Simulation summary

formula & symmetry & theory & mean atomic volume [Å³ per atom] & experimental value \\
\hline
Sc6O5 & C2/m & r2SCAN & 12.1 & - \\
ScRhAu2 & P4/mmm & r2SCAN & 16.6 & - \\
Mg$_4$VO$_5$ & I4/m, No. 87 & r2SCAN+U & 9.5 & - \\
CuGe$_2$P$_3$ & Cc, No. 9 & r2SCAN & 19.1 & - \\
Ti$_2$Co & Fd-3m, No. 227 & r2SCAN & 14.6 & - \\
LiSnF$_5$ & C2/c, No. 15 & r2SCAN & 13.9 & - \\
V$_2$WMo & F-43m, No. 216 & r2SCAN & 14.5 & - \\
BaSb$_2$Se$_4$ & P2$_1$/c, No. 14 & r2SCAN & 30.6 & volume = 29.31 Å³/atom (diffraction) \\